{"formula": "rutile tin dioxide", "sg": "P42/mnm", "case": "(110) biaxial strain, ε = -1.2%", "xc": "PBEsol", "volume [Å³/atom]": 11.9, "expt.": "unstrained SnO2 (P42/mnm): volume 11.97 Å³/atom (diffraction)"}
{"formula": "MnP-type NiSi", "sg": "Pnma", "xc": "PBEsol", "longest Si–X distance (X = first-shell neighbor) [Å]": 2.659}
{"formula": "Ga2PN", "sg": "P-4m2", "case": "under an applied pressure of 8 GPa", "xc": "PBEsol", "remark": "without LO-TO splitting", "ω_max(Γ) [1/cm]": 527}
{"formula": "BePbSSe", "sg": "P3m1", "xc": "rev-vdW-DF2", "volume [Å³/atom]": 24.3}
{"formula": "ZrTiBr3Cl3", "sg": "P31m", "case": "biaxially strained by +1% in the (0001) plane, cell otherwise fixed", "xc": "PBE+D3(BJ)", "average DOS within approximately ±0.2 eV of the Fermi level [states/eV per atom]": 0.540, "spin polarisation near the Fermi level [%]": 80.47, "largest local magnetic moment (spin contribution) [μ_B]": 0.323, "total energy per atom referenced to zero strain [meV per atom]": 0.199, "mean biaxial stress (tension positive) [GPa]": 0.252}
{"formula": "Ni2In-type Cu2In", "xc": "PBE", "volume [Å³/atom]": 15.4}
{"formula": "HfTa2NbO8", "sg": "Imm2", "xc": "PBE", "average DOS within approximately ±0.4 eV of the Fermi level [states/eV per atom]": 0.376}
{"formula": "Sn3SiGe4", "sg": "P3m1", "case": "(11-20) biaxial strain, ε = -1.5%", "xc": "PBE+SOC", "mean biaxial stress (tension positive) [GPa]": -1.168}
{"formula": "Ge5STe4", "sg": "I4/mmm", "xc": "PET-OMAD-S (machine-learned potential)", "remark": "without LO-TO splitting", "ω_max(Γ) [1/cm]": 182}
{"formula": "LiLu4ScS8", "sg": "F-43m", "case": "lattice fixed to that of LiLu4AlS8", "xc": "optB88-vdW", "theoretical direct gap Eg,dir [eV]": 1.852}
{"formula": "Ge2BiSbS5", "sg": "Cm", "xc": "revTPSS", "theoretical band-gap energy [eV]": 0.42}
{"formula": "Mn2HgTe3", "sg": "I-4m2", "case": "FM spin arrangement", "xc": "HSEsol", "largest local magnetic moment (spin contribution) [μ_B]": 4.484}
{"formula": "ReMoS3Se", "sg": "P3m1", "xc": "PBE", "magnetic moment [μB/atom]": 0.02}
{"formula": "ScInN2", "sg": "R-3m", "xc": "PBE", "average electron effective mass [mₑ]": 0.41}
{"formula": "Mn3ZnN", "sg": "Pm-3m", "xc": "PBEsol", "magnetic moment [μB/atom]": 0.77}
{"formula": "LiNiO2 (lithium nickel oxide)", "sg": "Imma", "xc": "PBE", "average DOS within approximately ±0.4 eV of the Fermi level [states/eV per atom]": 0.439, "spin polarisation near the Fermi level [%]": 27.28, "largest local magnetic moment (spin contribution) [μ_B]": 0.396, "energy relative to the ordered R-3m structure [meV per atom]": 39.79}